DFT results

1. tetragonal IrCo₄Si₁₀ [I4/mmm, no. 139]: MACE-MPA-0 (machine-learned potential) formation energy -0.49 eV per atom
2. InGa4P2Bi3 [R3m]: PET-MAD-S 1.6 (machine-learned potential) formation energy -0.12 eV per atom
3. rhombohedral Cd₂AsI [R3m, no. 160]: PET-MAD-S 1.6 (machine-learned potential) formation energy -0.40 eV per atom
4. antifluorite Mg₂Ge: PBEsol formation energy -0.29 eV per atom [measured: formation enthalpy = -115 kJ/mol]
5. tetragonal TaGeSi [I4mm, no. 107]: SevenNet-0 (machine-learned potential) formation energy -0.21 eV per atom
6. trigonal GeSiC₂ [P3m1, no. 156]: SCAN (remark: doubtful: it includes the strain energy of another functional's geometry) formation energy 0.68 eV per atom
7. NiTi2S4 [C2/m]: PET-OMat-S (machine-learned potential) formation energy -1.14 eV per atom
8. alpha-LiAlO₂ [R3̄m, no. 166]: r2SCAN+D4 formation energy -3.01 eV per atom [measured: LiAlO2 (P41212): formation enthalpy = -3.08 eV/atom (298 K, Kubaschewski's thermochemical tables)]
9. SnWO5 [I4mm]: r²SCAN (remark: doubtful: it includes the strain energy of another functional's geometry) formation energy -1.86 eV per atom
10. Ta3NbAl8 [P3m1]: PBEsol formation energy -0.21 eV per atom
11. Cd3ZnTe4 [P3m1]: rev-vdW-DF2 formation energy -0.49 eV per atom
12. In3AsSb2 [P3m1]: PBE formation energy -0.16 eV per atom